With GGA-PBEsol, we obtain for MgHgZnS₃ (space group P3m1, trigonal) a Debye temperature derived from elastic moduli of 243.4 K. Calculations on Sr₃CaCl₈ (space group Pm3̄m, cubic) with GGA-PBEsol yield an enthalpy of formation of -2.5 eV/atom. Calculations on H₄PbNCl₃ (space group R3, rhombohedral) (+2.25% shear, axes [11̄00] and [0001]) with HSE yield a calculated direct band gap of 3.762 eV. Calculations on TiMnRhPb (space group F4̄3m, cubic) with optB88-vdW yield a bulk elastic modulus of 169 GPa. With rev-vdW-DF2, we obtain for Ti₂Cu₃ (space group C2/m, monoclinic) (using the Ti₂Pd₃ cell parameters) a density of states within about 0.2 eV of the Fermi energy of 1.242 states/eV per atom. With MS0, we obtain for HfZrNb₂Si₂ (space group I4mm, tetragonal) (remark: doubtful: it includes the strain energy of another functional's geometry) an enthalpy of formation of -0.6 eV/atom. With r2SCAN+rVV10, we obtain for Hf₂Ti₂Se₃S₅ (space group P1, triclinic) an average bond length from Se to its 3 closest atoms of 2.601 Å. Calculations on wurtzite GaAs (+4.5% shear, axes [0001] and [112̄0]) with r²SCAN yield a calculated band-gap energy of 0.9 eV. Experiment gives unstrained GaAs (zincblende, F-43m) a band gap of 1.42 eV (297 K, earlier measurement quoted from literature). Calculations on MoPt2Co (space group P4/mmm) with LDA yield a volume per atom of 14 A^3/atom. Calculations on CuMg₂AlTe₄ (space group I4̄2m, tetragonal) with PBEsol+U yield a hole eff. mass (directional harmonic avg.) of 0.333 m0. With LDA, we obtain for NaSrZnBi (space group F-43m) a volume per atom of 27 A^3/atom. Calculations on MgCu₂GeTe₂Se₂ (space group Fmm2, orthorhombic) with PET-OMAD-S (machine-learned potential) yield a bulk elastic modulus of 54 GPa.